Calculated properties

[DFT (r2SCAN)] AlGa6P5As2 [P1], Zn replacing Ga (ZnGa) (site 5 of 6), 1 out of 12: a = 3.886 Å, b lattice parameter = 6.741 Å, unit-cell edge length c = 11.74 Å, mean distance between the dopant and its 4 nearest neighbours = 2.375 Å, relative change in volume per atom = -0.252 %
[optB88-vdW] SnLi2O3 [Cmc21], (100) surface, 10.1 Å thick film: electron affinity = 3.89 eV
[hybrid DFT (HSE06)] LaAgF4 [P4/mmm], (101) surface, 9.9 Å film: electron affinity = 2.67 eV
[PBEsol+DMFT] CsCl-type AlCo, Mn replacing Al (MnAl), x_Mn = 12.5%: long-time d-shell moment in the paramagnet (maximum over sites) = 3.330 Bohr magnetons, largest instantaneous d-shell moment m_inst = 3.526 Bohr magnetons
[hybrid DFT (HSE06)] rhombohedral BiBaO3: a = 6.175 Å, unit-cell edge length c = 14.93 Å; vs experimental value: a = 6.179, c = 15.039 Å (diffraction)
[DFT (r2SCAN)] Nb2W3Mo2 [R-3m], neutral Mo-on-Nb antisite, 28-atom cell: average nearest-neighbor outward relaxation at the defect site = -0.012 Å, largest displacement magnitude among host-lattice atoms = 0.022 Å
[DFT (PBEsol)] GaCoFe [I4mm]: total magnetic moment per atom = 1.14 μ_B/atom
[hybrid DFT (HSE06)] ZnCd2S2Te [Imm2], (010) surface, 6.3 Å thick film: E_surf = 0.37 J/m^2
[DFT (PBEsol)] Zn3MgBa2Si4 [P-4m2], Pb replacing Si (PbSi) (site 1 of 3), x_Pb = 12.5% (remark: doubtful): near-Fermi-level density of states (DOS, window half-width ≈ 0.4 eV) = 0.273 states/eV per atom
[DFT (r2SCAN)] CaAl2As2 [R-3m]: a = 3.977 Å, unit-cell edge length c = 25.49 Å
[vdW-DF-cx] PtNi2CuAl4 [Pmmm], Fe substituting for Ni (site 2 of 2), 1 in 8: near-Fermi-level density of states (DOS, window half-width ≈ 0.4 eV) = 0.356 states/eV per atom, spin polarisation near the Fermi level = 0.11 %, total spin moment per cell = 0.512 Bohr magnetons, max. atomic spin moment m_s = 0.502 Bohr magnetons
[hybrid DFT (HSE06)] RuIr4 [I4/m], (110) surface, 4.3 Å film (remark: doubtful: it includes the strain energy of another functional's geometry): E_surf = 3.75 J/m^2
[DFT (PBEsol)] AlTa2C MAX phase [P63/mmc], Cd replacing Ta (CdTa), 1 out of 16: near-Fermi-level density of states (DOS, window half-width ≈ 0.4 eV) = 0.306 states/eV per atom
[PET-OMat-S (machine-learned potential)] Al3NiCoRh [P3m1], (11-20) surface, 6.1 Å thick film: E_surf = 1.65 J/m^2
[DFT (PBEsol)] Hf5Si3 [P63/mcm], Au replacing Hf (AuHf) (8-fold site), 1 out of 20: near-Fermi-level density of states (DOS, window half-width ≈ 0.4 eV) = 0.527 states/eV per atom
[DFT (PBEsol)] Y4ZnC2Bi [P-6m2], (11-20) surface, 9.1 Å thick film: E_surf = 1.06 J/m^2
[HSE12s] Ag3ScCa2 [P4/mmm]: near-Fermi-level density of states (DOS, window half-width ≈ 0.4 eV) = 0.619 states/eV per atom, G_VRH = 16.37 GPa, Young's modulus E in the Hill approximation = 43.66 GPa, single-crystal elastic constant C11 = 58.86 GPa, single-crystal elastic constant C12 = 39.88 GPa, single-crystal elastic constant C13 = 31.27 GPa
[vdW-DF3-opt1] IrGe4 [Ccce], (001) surface, 11.4 Å film: calculated E_g = 0.00 eV
[PBEsol+D3(BJ)] Tl3Ag2NaS6 [C2/m] (remark: doubtful: it includes the strain energy of another functional's geometry): energy relative to the composition-weighted average of AgTlS2 and NaTlS2 in their R-3m forms = 12.97 meV atom⁻¹
[DD-RSH-CAM] V2CaO6 [C2/c], Sn replacing vanadium (Sn_V), 1 out of 8: calculated largest energy gap near the Fermi level = 5.785 eV, calculated HOMO-LUMO energy gap ΔE_HL = 5.785 eV, total spin moment per cell = 1 Bohr magnetons, max. atomic spin moment m_s = 0.886 Bohr magnetons
[DFT (r2SCAN)] ZnCu2Pd9 [P4/mmm], neutral H interstitial (H_i), 48-atom supercell: near-Fermi-level density of states (DOS, window half-width ≈ 0.4 eV) = 0.837 states/eV per atom
[DFT (r2SCAN)] Ge5Si2 [Imm2], neutral Ge vacancy (site 5 of 6), 28-atom cell, Ge-rich (remark: doubtful): formation energy = 2.97 eV
[DFT (r2SCAN)] CoAg2ScF7 [Imma], Ti replacing Sc (TiSc), 1 out of 4 (remark: not the ground state): a = 7.448 Å, b lattice parameter = 10.52 Å, unit-cell edge length c = 7.781 Å, mean distance between the dopant and its 6 nearest neighbours = 1.967 Å
[HISS] Ag6LaBa2, slab model of the (10-10) surface, ~7 Å thick ({11-20} of the parent hexagonal lattice), outermost Ag replaced by Au (remark: doubtful): near-Fermi-level density of states (DOS, window half-width ≈ 0.2 eV) = 0.559 states/eV per atom